DFT results

r²SCAN run on CoPdNi4 in Cmmm, +1.5% biaxial strain in the (001) plane finished: DOS near E_F (about ±0.2 eV) = 1.051 states/eV per atom, spin polarization near the Fermi level = -71.24 %, maximum spin magnetic moment on a single atom = 2.113 Bohr magnetons, strain energy = 0.865 meV/atom, average in-plane stress (tensile positive) = 1.580 GPa
HSE12s run on LiCuS in Cmcm finished: computed band gap = 2.26 eV [experiment: LiCuS (phase not stated): optical gap 2.5 eV (forbidden direct transition assumed, sputtered film, optical transmission and reflection)]
GGA-PBEsol run on Ti2S3 in C2/m, on the lattice of Sc2S3 finished: net magnetization = 0.03 μB/atom
PBEsol+DMFT run on ilmenite NiTiO3, +3% uniaxial strain along [1-100] (remark: not the ground state) finished: highest long-lived on-site d-electron moment in the paramagnetic (PM) phase = 1.859 Bohr magnetons, highest instantaneous on-site magnetic moment of the d electrons = 1.901 Bohr magnetons
r²SCAN run on post-perovskite CaPtO3 finished: lattice parameter a = 3.151 Å, unit cell dimension b = 9.911 Å, c-axis length = 7.373 Å, mass per unit volume = 8.169 g cm⁻³, ⟨d_NN⟩ = 2.087 Å [experiment: a = 3.126, b = 9.92, c = 7.351 Å (on the paper's own axes)]
GLLB-SC run on NaSnBr3 in Cmc21, +1% biaxial strain in the (010) plane finished: computed band gap = 3.76 eV
rVV10 run on CaAgTeCl in R-3m finished: average volume per atom = 27.0 Å³ per atom
r²SCAN run on HfRu2Cd in P4/mmm finished: net magnetization = 0.19 μB/atom